EuIn$_2$As$_2$ (P6$_3$/mmc, #194) | r²SCAN0 (remark: in its own antiferromagnetic order) | net spin moment: 0.00 Bohr magnetons per atom; vs experimental value: saturation moment per atom = 1.38 μB (single crystal, in a saturating field, 2 K, magnetization isotherm)
tetragonal cerium dicarbide (I4/mmm, #139) | LAK (remark: in its own antiferromagnetic order) | net spin moment: 0.00 Bohr magnetons per atom
orthorhombic lanthanum ferrite | vdW-DF2 (remark: in its own antiferromagnetic order) | net spin moment: 0.00 Bohr magnetons per atom; vs experimental value: saturation moment per atom = 0.0088 μB (orthorhombic perovskite, single crystal, in a saturating field, weak ferromagnetic moment of canted antiferromagnet)
orthopyroxene-type manganese metagermanate | optB88-vdW (remark: in its own antiferromagnetic order) | net spin moment: 0.00 Bohr magnetons per atom
CoGa$_2$O$_4$ (cobalt gallate) (Imma, #74) | optB88-vdW (remark: in its own antiferromagnetic order) | net spin moment: 0.00 Bohr magnetons per atom
spinel manganese ferrite (Fd$\bar{3}$m, #227) | AM05 | net spin moment: 0.71 Bohr magnetons per atom; vs experimental value: saturation moment per atom = 0.714 μB (spinel)
A15 niobium-germanium | revTPSS | net spin moment: 0.00 Bohr magnetons per atom
Pt2B (P63/mmc) | RPBE | net spin moment: 0.00 Bohr magnetons per atom
YbB6 (Pm-3m) | B3LYP | net spin moment: 0.00 Bohr magnetons per atom
KV4O10 (Cmcm) | DFT (PBEsol) | net spin moment: 0.00 Bohr magnetons per atom
EuSe2 (I4/mcm) | r²SCAN+D4 | net spin moment: 2.33 Bohr magnetons per atom; vs experimental value: saturation moment per atom = 2.333 μB (tetragonal, single crystal, in a saturating field, 2 K, isothermal magnetisation)
NaCl-type samarium monosulfide, 4f electrons treated as valence | DFT (r2SCAN) | net spin moment: 2.96 Bohr magnetons per atom
rock-salt chromium nitride (Fm$\bar{3}$m, #225) | DFT (PBE) (remark: in its own antiferromagnetic order) | net spin moment: 0.00 Bohr magnetons per atom
Gd$_2$O$_3$ (gadolinium oxide) (Ia$\bar{3}$, #206) | r²SCAN0 | net spin moment: 0.00 Bohr magnetons per atom
α-iron orthosilicate | DFT (PBEsol) (remark: in its own antiferromagnetic order) | net spin moment: 0.00 Bohr magnetons per atom
Y$_5$Sn$_3$ (P6$_3$/mcm, #193) | hybrid DFT (HSE06) | net spin moment: 0.00 Bohr magnetons per atom
La3S4 (I-43d) | AM05 | net spin moment: 0.00 Bohr magnetons per atom
CrAs (Pnma) | OFR2 (remark: in its own antiferromagnetic order) | net spin moment: 0.00 Bohr magnetons per atom; vs experimental value: CrAs (zincblende, F-43m): saturation moment per atom = 1.5 μB (film, 300 K, epitaxial on GaAs(001), field in plane, SQUID magnetometry)
BaMn2P2 (I4/mmm) | DFT (PBE) (remark: in its own antiferromagnetic order) | net spin moment: 0.00 Bohr magnetons per atom
Mn$_3$Si (trimanganese silicide) (Fm$\bar{3}$m, #225) | DFT (PBE) | net spin moment: 0.25 Bohr magnetons per atom
perovskite potassium nickel trifluoride | DFT (PBEsol) (remark: in its own antiferromagnetic order) | net spin moment: 0.00 Bohr magnetons per atom
BaMnF4 (Cmc21) | BEEF-vdW (remark: in its own antiferromagnetic order) | net spin moment: 0.00 Bohr magnetons per atom
AuCu3-type LuPt$_3$ | r²SCANh | net spin moment: 0.07 Bohr magnetons per atom
brownmillerite dicalcium ferrite | HSEsol (remark: in its own antiferromagnetic order) | net spin moment: 0.00 Bohr magnetons per atom
Pb4FeSb6S14 (P21/c) | PBE+U (remark: it relaxed far from the starting structure) | net spin moment: 0.16 Bohr magnetons per atom
YNi2B2C (I4/mmm) | DFT (PBEsol) | net spin moment: 0.00 Bohr magnetons per atom
Ir (iridium) | vdW-DF3-opt2 | net spin moment: 0.00 Bohr magnetons per atom
Mn$_3$Ta$_2$O$_8$ (I4$_1$/a, #88) | optB88-vdW (remark: in its own antiferromagnetic order) | net spin moment: 0.00 Bohr magnetons per atom
Y$_5$Pb$_3$ (P6$_3$/mcm, #193) | vdW-DF-cx | net spin moment: 0.00 Bohr magnetons per atom
MoBr3 (Pmmn) | revPBE+D3 (remark: in its own antiferromagnetic order) | net spin moment: 0.00 Bohr magnetons per atom
U3Si (I4/mcm) | RPBE | net spin moment: 0.00 Bohr magnetons per atom
Eu$_2$ZnGe$_2$OS$_6$ (P$\bar{4}$2$_1$m, #113) | r²SCAN+D4 | net spin moment: 1.17 Bohr magnetons per atom